[DD-r2SCANH] SrCaNI [P-6m2], neutral I vacancy (next to 6 Sr), 32-atom cell (remark: doubtful): net spin moment of the cell = 0.500 μB, largest spin moment on one atom = 0.011 μB
[HSE06+D3(BJ)] triclinic niobium trisulphide, Cd dopant on a Nb site (CdNb) (site 1 of 2), substituted fraction x = 1/8: calculated widest gap near the Fermi level = 0.589 eV, calculated gap between filled and empty levels = 0.000 eV; vs experiment: undoped NbS3 (P-1): band gap = 1.0 eV (photoconduction edge)